DFT results

HSE12+SOC gives tetragonal MoNbN [P4/nmm, tetragonal] a volume of 12 Å³ per atom.
r²SCAN gives tetragonal ZrBaO3 [I4/mcm, tetragonal] (remark: doubtful) a volume of 15 Å³ per atom. Experiment gives ZrBaO3 (Pm-3m) a volume of 14.73 Å³/atom (diffraction).
HSEsol predicts that monoclinic Ag4C2SO5 [Pm, monoclinic] has a volume of 14 Å³ per atom.
r2SCAN+SOC gives tetragonal Al4IrCaSi2 [P4/mmm, tetragonal] a volume of 18 Å³ per atom.
MACE-MPA-0 (machine-learned potential) gives monoclinic CuCrTe4 [P2/m, monoclinic] (+1.5% biaxial strain in the (100) plane) a volume of 27 Å³ per atom.
r²SCAN gives MgCdSe2 [Pmmn] a volume of 22 Å³ per atom.
r²SCAN predicts that trigonal Sc3GeTe2 [P-3m1, trigonal] has a volume of 24 Å³ per atom.
PET-OMAD-S (machine-learned potential) predicts that tetragonal BiHf4Zn4Sb3 [I4mm, tetragonal] has a volume of 21 Å³ per atom.
MACE-MPA-0 (machine-learned potential) gives Mg2RuGa [P63/mmc] a volume of 18 Å³ per atom.
TM gives monoclinic AlGaNSb [Cc, monoclinic] a volume of 18 Å³ per atom.
r²SCAN predicts that orthorhombic Cd2Mg2SeS3 [Imm2, orthorhombic] has a volume of 20 Å³ per atom.
PET-OMat-S (machine-learned potential) predicts that monoclinic BiIr2SbP2 [P21, monoclinic] has a volume of 20 Å³ per atom.
rMS-RPBEl predicts that CaCrO4 [I41/amd] has a volume of 15 Å³ per atom. As measured, it has a volume of 13.89 Å³/atom (diffraction).
PBEsol gives cubic Ba2Sb [Fm-3m, cubic] a volume of 45 Å³ per atom.
r2SCAN-L gives orthorhombic PbGe2Si2 [Imm2, orthorhombic] a volume of 25 Å³ per atom.
HSE06 gives cubic RuWTa2 [Fm-3m, cubic] a volume of 16 Å³ per atom.
GAM predicts that orthorhombic CdAsP [I212121, orthorhombic] has a volume of 26 Å³ per atom.
r2SCAN-L gives tetragonal In2Ir [P4/mmm, tetragonal] a volume of 21 Å³ per atom.
HSE06 predicts that monoclinic Pt5Rh [C2/m, monoclinic] (+3.6% uniaxial strain along [100]) has a volume of 15 Å³ per atom.
vdW-DF2 gives trigonal SnB2O3F2 [P31m, trigonal] a volume of 11 Å³ per atom.
BEEF-vdW predicts that orthorhombic PdPtTa2 [Cmmm, orthorhombic] has a volume of 17 Å³ per atom.
MS1 gives cubic PtNiHf6 [Pm-3, cubic] a volume of 19 Å³ per atom.
PBEsol gives orthorhombic CuRuZr4 [Cmmm, orthorhombic] a volume of 19 Å³ per atom.
r2SCAN+D3(BJ) predicts that trigonal RhNaRb2I6 [P-3m1, trigonal] has a volume of 40 Å³ per atom.
PET-OMat-S (machine-learned potential) predicts that rhombohedral ZnMg3S2Te2 [R3m, rhombohedral] has a volume of 27 Å³ per atom.
LDA gives CrB-type YSi [Cmcm] a volume of 21 Å³ per atom.
HISS predicts that rhombohedral SbRuO3 [R3c, rhombohedral] (remark: doubtful: it relaxed to a cell whose proportions differ from the given one's by over 8%) has a volume of 12 Å³ per atom.
Stillinger-Weber (force field) predicts that CdHg2Zn2Se5 [I-4m2] has a volume of 26 Å³ per atom.
PBEsol gives orthorhombic WMnB4 [Immm, orthorhombic] a volume of 8 Å³ per atom.
PET-OMAD-S (machine-learned potential) predicts that tetragonal ZnRhV [P4/nmm, tetragonal] (-1% biaxial strain in the (001) plane) has a volume of 13 Å³ per atom.
rev-vdW-DF2 gives monoclinic Sn5Si3 [Cm, monoclinic] a volume of 30 Å³ per atom.
HSE06 gives rhombohedral HfCaN2 [R-3m, rhombohedral] a volume of 13 Å³ per atom.